First-principles data

| formula | space group | case | method | volume per atom [Å³ per atom] | measured |
|---|---|---|---|---|---|
| LaNiCuSi2 | P4/nmm | - | DFT-r2SCAN | 16.5 | - |
| MgxMn1−xCuSb (x = 0.25) | F-43m | disordered solid solution | DFT-r2SCAN | 19.0 | - |
| CuTe2Br | P21/c | - | r2SCAN+rVV10 | 28.8 | volume 28.44 Å³/atom (diffraction) |
| LaYxIn1−xO3 (x = 0.5) | Pnma | disordered solid solution | DFT-r2SCAN | 14.7 | - |
| Cs2NaAlP2 | Ibam | - | r2SCAN+rVV10 | 28.4 | - |
| α-aluminium trifluoride | R-3c | - | DFT-r2SCAN | 10.8 | volume 10.92 Å³/atom (diffraction) |
| palladium thiophosphate (Pd3P2S8) | P-3m1 | - | r2SCAN+rVV10 | 22.9 | volume 22.54 Å³/atom (diffraction) |
| Zr0.25Th0.75Ge2 | Cmcm | random alloy | DFT-r2SCAN | 22.4 | - |
| Al0.933Ru0.067P | F-43m | random alloy | DFT-r2SCAN | 20.4 | - |
| Ta2.875Ru0.125N5 | Cmcm | random alloy | DFT-r2SCAN | 12.8 | - |
| La6Ni2Pd | Immm | - | DFT-r2SCAN | 28.0 | - |
| MnSiN2 | Pna21 | - | DFT-r2SCAN | 10.7 | volume 10.83 Å³/atom (diffraction) |
| Bi5Fe2O12 | C2/m | - | r2SCAN+U | 13.6 | - |
| ScxCa1−xGe (x = 0.733) | Cmcm | disordered solid solution | DFT-r2SCAN | 20.3 | - |
| BaZr0.25Nb0.75O3 | Pm-3m | random alloy | DFT-r2SCAN | 14.1 | - |
| Nb0.75Ti2.25Se4 | P63/m | disordered solid solution | DFT-r2SCAN | 21.9 | - |
| Ca0.25Sr0.75MoO4 | I41/a | random alloy | DFT-r2SCAN | 14.2 | - |
| niobium hemicarbide (Nb2C) | P-3m1 | - | DFT-r2SCAN | 14.1 | - |
| CrxMn1−xAs (x = 0.25) | P63/mmc | disordered solid solution | DFT-r2SCAN | 17.4 | - |
| MoxW1−xSe2 (x = 0.889) | P63/mmc | disordered solid solution | r2SCAN+rVV10 | 20.6 | - |
| NbxY1−xB2 (x = 0.75) | P6/mmm | disordered solid solution | DFT-r2SCAN | 9.8 | - |
| TaxY1−xB2 (x = 0.5) | P6/mmm | disordered solid solution | DFT-r2SCAN | 10.3 | - |
| CdGe(As1−xPx)2 (x = 0.25) | I-42d | disordered solid solution | r2SCAN+rVV10 | 24.2 | - |
| TiNiSb | F-43m | - | DFT-r2SCAN | 17.2 | volume 16.87 Å³/atom (diffraction) |
| Ca4Fe9O17 | C2 | - | DFT-r2SCAN | 11.6 | - |
| MoNiB | I4/mcm | random alloy | DFT-r2SCAN | 10.5 | - |
| lutetium nickelate (LuNiO3) | Imma | - | DFT-r2SCAN | 10.3 | LuNiO3 (P21/c): volume 10.31 Å³/atom (diffraction) |
| BaAl4Sb2O12 | I4/m | - | DFT-r2SCAN | 11.3 | - |
| MgHg2S3 | Cmc21 | - | r2SCAN+rVV10 | 24.5 | - |
| (LuxSc1−x)2Si2O7 (x = 0.75) | C2/m | disordered solid solution | DFT-r2SCAN | 12.3 | - |
| MnP-type ruthenium monoarsenide | - | - | DFT-r2SCAN | 15.2 | - |
| CuAlxIn1−xS2 (x = 0.375) | I-42d | disordered solid solution | DFT-r2SCAN | 20.1 | - |